## trigonal Au2In2Sb (P3m1)
DFT-r2SCAN results
cell length a: 4.469 angstrom
c-axis length: 7.089 angstrom
crystallographic density D_x: 10.09 g/cm³
average nearest-neighbor distance: 2.835 angstrom

## tetragonal V2NbIr3 (P4/mmm)
rev-vdW-DF2 results
volume: 14.4 Å^3/atom

## NpFe2Ge2 (I4/mmm)
PBEsol+SOC results
remark: doubtful
near-Fermi-level density of states (DOS, window half-width ≈ 0.2 eV): 1.913 states/eV per atom
max. atomic spin moment m_s: 0.014 μ_B

## orthorhombic lanthanum oxide (Pnma)
DFT-r2SCAN results
harmonic mean of the directional hole effective masses: 2.466 m_0

## tetragonal CrFe2Ni5 (I4/mmm), -1% biaxial strain in the (001) plane
DFT-PBEsol results
remark: doubtful
cell length a: 4.876 angstrom
c-axis length: 7.158 angstrom
crystallographic density D_x: 8.922 g/cm³
average nearest-neighbor distance: 2.438 angstrom
shortest bond length from Fe to its first coordination sphere: 2.438 angstrom
maximum first-shell Fe–neighbour separation r_max: 2.485 angstrom

## tetragonal Ag2CdSnTe4 (I-42m)
MGGAC results
absorption edge at α = 10 μm⁻¹: 1.716 eV
589 nm reflectivity: 24.17 %
refractive index n (λ = 589 nm): 2.770
k (589 nm): 0.631
refractive index n (λ = 193 nm): 1.712
k (193 nm): 2.012

## R-niobium pentoxide (C2/m)
HSE06+D3(BJ) results
polycrystalline shear modulus in the Voigt-Reuss-Hill approximation: 57.45 GPa
Young's modulus E in the Hill approximation: 155.0 GPa
Poisson's ratio from the Hill-averaged bulk and shear moduli: 0.349
longitudinal sound speed in the polycrystalline material: 7.325 km/s
aggregate shear-wave velocity V_S: 3.529 km/s
θ_D^el: 494.0 K
lab value: Nb2O5 (P2/m): shear modulus 58.5 GPa (polycrystal, 295 K, sonic resonance), Poisson's ratio 0.32 (polycrystal, 295 K, sonic resonance); Nb2O5 (phase not stated): Young's modulus 150 GPa (ceramic, 293 K, hot pressed, approximate value)

## trigonal Ta3VC2P2 (P-3m1)
DFT-r2SCAN results
crystallographic density D_x: 10.94 g/cm³
average nearest-neighbor distance: 2.262 angstrom
cell length a: 3.250 angstrom
c-axis length: 22.56 angstrom
average distance from the Ta site to its 3 nearest neighbors: 2.207 angstrom

## orthorhombic NaHCl2 (Pnnm)
GW (G0W0@PBEsol) results
theoretical bandgap: 8.29 eV

## A15 V3Co, +2% uniaxial strain along [110]
HSE03 results
theoretical bandgap: 0.00 eV

## tetragonal Ru2Al3 (I4/mmm), at 2.5 GPa
DFT-PBEsol results
near-Fermi-level density of states (DOS, window half-width ≈ 0.2 eV): 0.261 states/eV per atom

## tetragonal IrCu4Al5 (P4/mmm)
PET-OMat-S (machine-learned potential) results
remark: doubtful: it relaxed to a cell whose proportions differ from the given one's by over 8%
C44: 77.42 GPa
Poisson's ratio from the Hill-averaged bulk and shear moduli: 0.408